Computed values

When Mn$_3$In$_2$O$_8$ (C2) is calculated with PBE, the ΔH$_f$ is -1.6 eV/atom.

We ran r2SCAN+rVV10 on RbLiMnTe$_2$ (I$\bar{4}$m2) and found that its density is 4.44 g/cc, its energy above the convex hull of competing phases is -24 meV atom⁻¹ and its cohesive energy per atom is 3.24 eV/atom.

We ran r²SCAN on Cs$_2$KAs (F$\bar{4}$3m) and found that its density is 3.98 g/cc and its cohesive energy per atom is 1.68 eV/atom.

We ran HSEsol on KCdP (P6$_3$/mmc) and found that its ΔH$_f$ is -0.4 eV/atom.

Experimentally, Co2HfSn (Fm-3m) has a volume of 15.03 Å³/atom (diffraction). We ran PBE on Heusler Co$_2$HfSn and found that its cell volume per atom is 15 Å³ per atom.

We ran r2SCAN+U+rVV10 on K$_3$MoCl$_5$ (Cmcm) and found that its density is 2.70 g/cc and its energy above the convex hull of competing phases is 151 meV atom⁻¹.

We ran r2SCAN+rVV10 on Ta8W3Re5S2 (P4mm) and found that its cell volume per atom is 16 Å³ per atom.

We ran r²SCAN on Hf3Ni2Be7 (R-3m) and found that its density is 8.36 g/cc, its energy above the convex hull of competing phases is 96 meV atom⁻¹, its cohesive energy per atom is 4.83 eV/atom and its DOS at the Fermi level is 0.61 per eV per atom.

We ran PBE on CsTe (Pm$\bar{3}$m) and found that its calculated E$_{gap}$ is 0.0 eV.

When GeReO4 (I41md) is calculated with r²SCAN, the maximum altermagnetic splitting ΔE$_{max}$ is 0.79 eV, the average altermagnetic spin splitting is 0.151 eV and the energy gain of the most stable altermagnetic configuration over the lowest non-altermagnetic one is 77.0 meV per magnetic atom.

Experimentally, NaBO2 (R-3c) has a formation enthalpy of -2.531 eV/atom (298 K). We ran r²SCAN on NaBO2 (R-3c) and found that its ΔH$_f$ is -2.4 eV/atom.

When ScZrAl$_2$ (P4/mmm) is calculated with r²SCAN, the density is 4.11 g/cc, the energy above the convex hull of competing phases is 52 meV atom⁻¹, the cohesive energy per atom is 4.68 eV/atom and the DOS at the Fermi level is 0.71 per eV per atom.